First-principles data

We ran LDA on Au5 Mg3 Pd1 Zn3 (space group Imm2) ([100] axis strained uniaxially by +1%) and found that its mean density of states in a window of roughly ±0.4 eV centred on EF is 0.256 states/eV per atom.
We ran evGW@r²SCAN on spinel CdGa2O4 (space group Fd-3m) (at 4 GPa) and found that its computed minimum direct band gap is 4.237 eV. Measurements on CdGa2O4 (Fd-3m) at ambient pressure find a band gap of 3.5 eV (powder, diffuse reflectance).